Ca2Mn3FeC4 [#5]
functional: GGA-PBEsol
volume per atom: 11.2 Å^3/atom

Hf2Zr2CN [C2]
functional: MACE-MPA-0 (machine-learned potential)
volume per atom: 16.3 Å^3/atom

A15 Nb3Te
functional: r²SCAN
volume per atom: 18.3 Å^3/atom

AuSn2Sb [R3m]
functional: r²SCAN
volume per atom: 26.5 Å^3/atom

SrMgPtGa2 [#44]
functional: MACE-MPA-0 (machine-learned potential)
volume per atom: 22.0 Å^3/atom

Pd4Pt2Ge3 [#38]
functional: r²SCAN
volume per atom: 15.2 Å^3/atom

FeCoPd4Ni10 [#12]
functional: GGA-PBEsol
volume per atom: 11.7 Å^3/atom

K4Na2PSb [#38]
functional: MACE-MPA-0 (machine-learned potential)
volume per atom: 34.2 Å^3/atom

TiSn2S6 [#148]
functional: DFT-LDA
remark: doubtful: it relaxed to a cell whose proportions differ from the given one's by over 8%
volume per atom: 20.5 Å^3/atom

Li3MgRh4Zn4 [#8]
functional: PET-MAD-S 1.6 (machine-learned potential)
volume per atom: 13.4 Å^3/atom

Ta3GeSi5 [#5]
functional: SevenNet-l3i5 (machine-learned potential)
volume per atom: 15.0 Å^3/atom

Fe2Pt2Ni7 [C2/m]
functional: r²SCAN
volume per atom: 11.8 Å^3/atom

Ru2AgCu3 [Amm2]
functional: GGA-PBEsol
volume per atom: 13.2 Å^3/atom

MgAs2P2 [#14]
functional: r²SCAN
volume per atom: 21.6 Å^3/atom

Zr4AgZn [#123]
functional: r²SCAN
volume per atom: 20.8 Å^3/atom

Ba4PI5 [#12]
functional: HSE
volume per atom: 49.0 Å^3/atom

SrCuSb [#194]
functional: PET-OMat-S (machine-learned potential)
volume per atom: 26.4 Å^3/atom

CoNiCu3 [#160]
functional: EAM (force field)
volume per atom: 11.5 Å^3/atom

V7Fe6 [#166]
functional: r²SCAN
remark: doubtful
volume per atom: 12.3 Å^3/atom

MgScTi4Co6 [#139]
functional: rVV10
volume per atom: 13.8 Å^3/atom

Sr4Zn2Sb3P [#8]
functional: GGA-PBEsol
volume per atom: 29.3 Å^3/atom

PdCuAu3 [#8]
functional: GGA-PBEsol
volume per atom: 15.7 Å^3/atom

ScTeS2 [#11]
functional: rev-vdW-DF2
volume per atom: 21.1 Å^3/atom

NbRh [Pmma]
functional: r²SCAN
volume per atom: 15.6 Å^3/atom
experiment: NbRh (P4/mmm): volume 15.38 Å³/atom (diffraction)